Simulation summary

beta-Ga2Se3 (Cc) by HSEsol -> calculated max. energy gap near EF 1.995 eV, calculated energy gap between occupied and unoccupied states 1.995 eV; vs measured: band gap = 2.28 eV (optical absorption edge)
potassium iododichloride (#15), (001)-oriented surface, film 8.7 angstroms in thickness by HSE06 hybrid DFT -> VBM depth below vacuum 7.14 eV
VWFe₂ (#123), (110)-oriented surface, film 7.8 angstroms in thickness by HSE06 hybrid DFT -> calculated Eg 0.00 eV
LaRuIrP₂ (#129) by r2SCAN meta-GGA -> average DOS within approximately ±0.2 eV of the Fermi level 0.314 states/eV per atom
Li₂CaMgCl₆ (#146), Sb-for-Mg substitution (SbMg), 1-in-4 replacement by HSE06 hybrid DFT (remark: doubtful: it includes the strain energy of another functional's geometry) -> ΔE_sub 5.34 eV
In₅PAsSb₃ (#44), (010)-oriented surface, film 8.9 angstroms in thickness by DFT (PBEsol) -> surface energy σ 0.46 J m⁻²
Pb4SnTe5 (I4/mmm), (100) surface, 9.1 Å film by HSE06 hybrid DFT (remark: doubtful: it includes the strain energy of another functional's geometry) -> surface energy σ 0.22 J m⁻²
RhZn₁₅ (#149) by HSE06 hybrid DFT -> average DOS within approximately ±0.4 eV of the Fermi level 0.196 states/eV per atom